First-principles data

fluorite hafnium dioxide by DFT (PBEsol) (remark: without LO-TO splitting) -> maximum zone-center phonon frequency (no LO-TO splitting) 590 1/cm [measured: HfO2 (P21/c): highest zone-centre phonon 773 cm⁻¹ (Raman scattering)]
niobia (Nb₂O₅) in Pbam, uniaxial ε_[010] = +1%, ε⊥ = 0 by r2SCAN meta-GGA (remark: without LO-TO splitting) -> maximum zone-center phonon frequency (no LO-TO splitting) 981 1/cm [measured: unstrained Nb2O5 (H, P2/m): highest zone-centre phonon 995 cm⁻¹ (298 K)]
lanthanum lutetium oxide (LaLuO₃) in R3̄c by MACE-MPA-0 (machine-learned potential) (remark: without LO-TO splitting) -> maximum zone-center phonon frequency (no LO-TO splitting) 633 1/cm
GaAs in P63/mmc by GFN1-xTB (tight binding) (remark: doubtful: it relaxed to a cell whose proportions differ from the given one's by over 8%; without LO-TO splitting) -> maximum zone-center phonon frequency (no LO-TO splitting) 284 1/cm [measured: GaAs (F-43m): highest zone-centre phonon 269.1 cm⁻¹ (polycrystal, 295 K, micro-Raman)]